Task: estimate the DFT (PBE) result for MgZn5O6 (R3, no. 146).
Answer: lattice parameter a 5.694 Å, c lattice constant 15.86 Å, mass per unit volume 5.005 g/cm³, mean distance to the closest neighbouring atom 1.996 Å, distance from oxygen to the closest atom in its first coordination shell 1.984 Å and distance from oxygen to the furthest atom in its first coordination sphere 2.021 Å

Q: What does PET-OMAD-S+D3(BJ) (machine-learned potential) give for Ga3SbPAs (P3m1)?
A: The C44 is 30.81 GPa, the Poisson's ratio (Hill) is 0.276, the hardness (Vickers, empirical estimate) is 5.258 GPa, the longitudinal wave velocity of the polycrystalline aggregate is 4.612 km s⁻¹, the transverse acoustic velocity v_T in polycrystalline form is 2.566 km s⁻¹ and the Debye temperature from elastic constants is 299.8 K.

Task: estimate the rigid-ion Morse (force field) result for Li2MnO2 (P-3m1, no. 164) (under uniaxial strain of +0.5% in the [0001] direction).
Answer: minimum optical phonon frequency ω_min at the Γ point (imaginary modes negative) 211.7 1/cm

Task: estimate the PET-OMat-S (machine-learned potential) result for a two-dimensional crystal of tantalum disulfide (TaS2).
Answer: average in-plane Young's modulus of the sheet 84.91 N/m

Task: estimate the PBE+rVV10L result for ZrMoP2 (Imm2) (+1% uniaxial strain along [001]).
Answer: volume per atom 16.4 Å³/atom

Q: What does DFT (r2SCAN) give for Cs2KInI6 (Fm-3m, no. 225) (-2.4% (001) biaxial strain)?
A: The energy difference ΔE with respect to the unstrained lattice is 6.112 meV/atom and the average in-plane normal stress (+ tensile, − compressive) is -0.865 GPa.

Q: What does PET-OMat-S (machine-learned potential) give for Ni2CoSn (Fm-3m, no. 225)?
A: The volume per atom is 13.1 Å³/atom.

Task: estimate the DFT (PBEsol) result for ReNiP (F-43m, no. 216) (remark: doubtful: differences from other cells or methods may come from unequal k-meshes, smearings or other settings).
Answer: minimum optical phonon frequency ω_min at the Γ point (imaginary modes negative) 129.8 1/cm

Experimentally, Y2MnNiO6 (P21/c) has a saturation moment per atom of 0.485 μB (polycrystal, magnetisation at 5 K and 5 T).
Task: estimate the DFT (r2SCAN) result for Y2MnNiO6 (P-6m2).
Answer: net magnetization 0.42 μ_B/atom

Q: What does DFT (PBE) give for rock-salt indium antimonide (Fm-3m, no. 225) (under uniaxial strain of +1% in the [111] direction) (remark: doubtful: the k-mesh, or the interpolation on it, may be too coarse)?
A: The DOS within ~0.2 eV of E_F is 0.615 states/eV per atom and the average Fermi velocity is 9.968 10⁵ m/s.

In the lab, Sn3N4 (γ, spinel, Fd-3m) shows a bulk modulus of 149 GPa (equation of state).
Task: estimate the PET-MAD-S 1.6 (machine-learned potential) result for β-tin nitride (P63/m, no. 176).
Answer: bulk modulus B_0 116 GPa

Task: estimate the DFT (PBE) result for Sc4Mn3Fe5 (P63/mmc, no. 194).
Answer: largest local magnetic moment (spin contribution) 1.690 μB

Task: estimate the LAK result for Au2In (I4/mmm) (remark: doubtful).
Answer: average Fermi velocity 12.87 10⁵ m/s

Q: What does DFT (PBEsol) give for rhodplumsite (Rh3Pb2S2) (+2% equibiaxial strain in (0001), other strain components zero)?
A: The mean distance to the closest neighbouring atom is 2.478 Å, the distance from rhodium to the closest atom in its first coordination shell is 2.316 Å and the distance from rhodium to the furthest atom in its first coordination sphere is 2.316 Å.

Task: estimate the vdW-DF-cx result for In4AlP5 (R3m, no. 160) (under uniaxial strain of +1% in the [0001] direction).
Answer: direction-averaged hole mass m_h (harmonic mean) 0.187 m0

Task: estimate the DFT (PBE) result for a two-dimensional crystal of BiSbI6 (uniaxial strain of +2% parallel to the shortest primitive vector).
Answer: ionization energy 6.37 eV

When unstrained SnSb (B1, Fm-3m) is measured, the density is 6.94 g/cm³.
Task: estimate the DFT (r2SCAN) result for rock-salt tin antimonide (under uniaxial strain of -0.5% in the [001] direction).
Answer: mass per unit volume 6.928 g/cm³, mean distance to the closest neighbouring atom 3.054 Å, distance from antimony to the closest atom in its first coordination shell 3.054 Å, distance from antimony to the furthest atom in its first coordination sphere 3.072 Å and average strain perpendicular to the loading direction 0.071 %

Q: What does PBE+D3(BJ) give for BiSb3S6 (R3m, no. 160) (remark: doubtful: the gap is so narrow that the bands may be inverted)?
A: The effective mass of electrons is 0.20 m0.

Q: What does SCAN give for InGaAlSb3 (Pmm2, no. 25)?
A: The computed direct band gap is 0.270 eV.

Task: estimate the DFT (PBEsol) result for NaCrO2 (C2/m) (on the lattice of NaVO2).
Answer: net magnetization 0.00 μ_B/atom

Experiment gives SiO2 (P41212) a volume of 14.35 Å³/atom (diffraction).
Task: estimate the Vashishta (force field) result for α-cristobalite SiO2 (P41212).
Answer: volume per atom 13.5 Å³/atom

Task: estimate the DFT (PBE) result for Ru2PtNiSi8 (R3m).
Answer: volume per atom 15.0 Å³/atom

In experiments on Si (cubic, Fd-3m), the density is 2.33 g/cm³ (298 K).
Q: What does DFT (PBEsol) give for R8 Si (R-3)?
A: The lattice parameter a is 9.369 Å, the c lattice constant is 5.605 Å, the mass per unit volume is 2.627 g/cm³, the mean distance to the closest neighbouring atom is 2.360 Å, the distance from silicon to the closest atom in its first coordination shell is 2.360 Å and the distance from silicon to the furthest atom in its first coordination sphere is 2.419 Å.

Task: estimate the hybrid DFT (HSE06) result for Ba2PbHfO6 (P4/mmm).
Answer: computed energy gap 2.56 eV